Computed values

We ran DFT-r2SCAN on PNO in Cc ((001) biaxial strain, ε = +2%) and found that its energy relative to the unstrained cell is 1.967 meV/atom and its mean in-plane stress, positive in tension is 1.651 GPa.
When ScAl₄As₅ in I4̄ is calculated with DFT (LDA), the calculated smallest direct gap is 1.761 eV.
We ran DFT-r2SCAN on NbRh₃Ga₂ in P4/mmm and found that its volume is 14.2 Å³ per atom.
We ran DFT-PBEsol on Sb₃GaS₄Te₂ in Cm and found that its density of states within about 0.2 eV of the Fermi level is 0.246 states/eV per atom.
When Al2BP3 in I-4m2 is calculated with PET-OMAD-S (machine-learned potential), the volume is 17.2 Å³ per atom.
We ran DFT (LDA) on CaMgBiH in P4/nmm and found that its volume is 20.7 Å³ per atom.
When Cs₂KNaOI₂ in Immm is calculated with DFT-PBEsol, the mean electronic relative permittivity is 3.282 and the long-wavelength refractive index (mean over directions) is 1.812.
When AgZnVS2O2 in C2 is calculated with DFT-r2SCAN, the volume is 18.9 Å³ per atom.
When Mg₆SO₃Se₂ in P1 (at p = 3 GPa) is calculated with DFT-PBEsol, the static dielectric constant is 13.0.
When cadmium thioaluminate in R3̄m is calculated with evGW0@r2SCAN, the calculated smallest direct gap is 3.137 eV. In experiments on CdAl2S4 (I-4), the band gap is 3.82 eV (single crystal, 295 K, transmittance and reflectance).
We ran DFT-r2SCAN on Rb₂NaAlF₆ in Fm3̄m (cell parameters taken from K₂NaAlF₆) (remark: doubtful) and found that its hole mass (harmonic mean over directions) is 4.032 m_e.
When ScAgZn₂ in Fm3̄m is calculated with rSCAN, the density of states within about 0.2 eV of the Fermi level is 0.358 states/eV per atom and the mean Fermi velocity is 6.163 10⁵ m/s.
We ran DFT-r2SCAN on Al₂ZrO₅ in Cmcm and found that its electron effective mass is 1.45 electron masses.
We ran r2SCAN+D3(BJ) on BZO in R3̄ and found that its static dielectric constant is 14.6. Experiment gives BaZrO3 (cubic perovskite, Pm-3m) a static permittivity of 40 (ceramic, 10 K, dielectric spectroscopy).
When rock-salt zirconium mononitride ([001], [110] shear strain component = +2.25%) is calculated with DFT-HSE06 (remark: without LO-TO splitting), the highest zone-center phonon is 510 cm⁻¹.
When Ag₂Sb in Fm3̄m is calculated with r2SCAN+D3(BJ)-ATM, the volume is 22.9 Å³ per atom.